lutetium oxysulphide (space group P-3m1)
functional: HSE06
theoretical band gap: 4.18 eV
measured: band gap = 4.48 eV (powder, diffuse reflectance)

NbPt2 (space group Immm)
functional: r2SCAN+rVV10
theoretical band gap: 0.00 eV

Ga₂Al₂Sb₃As (space group P-4m2)
functional: r2SCAN+rVV10
volume: 27.1 Å³/atom

CsSe₄S₅ (space group P-1)
functional: r2SCAN+rVV10
volume: 28.4 Å³/atom

CaMgSiS4 (space group Pnma)
functional: r2SCAN+U ΔSCF, scaled to measurement
estimated energy of Ce³⁺'s lowest 4f-5d absorption: 2.78 eV

Sb₃AsI₁₂Br₈Cl₂₄ (space group P1)
functional: DD-r2SCANH with spin-orbit coupling
theoretical band gap: 2.38 eV

selenious anhydride (space group P4₂/mbc), (201) surface
functional: r2SCAN+rVV10
surface energy: 0.38 J/m2

dibismuth tritelluride (space group P-3m1), (0001) surface
functional: r2SCAN+D4
ionization potential: 5.63 eV
measured: Bi2Te3 (R-3m): ionisation energy = 5.3 eV (photoemission threshold)

magnesium dodecahydrododecaborate (space group R-3)
functional: r2SCAN
formation energy: -0.27 eV/atom

LiIrBe₂ (space group Fm-3m)
functional: r2SCAN+rVV10
volume: 10.2 Å³/atom

K3BaSrBi3S8 (space group R-3m)
functional: r2SCAN+rVV10
density: 4.61 g/cm³
energy above competing phases: 4 meV/atom
cohesive energy: 3.78 eV/atom

InGaAs2 (space group Pmc21), (130) surface
functional: r2SCAN
surface energy: 0.54 J/m2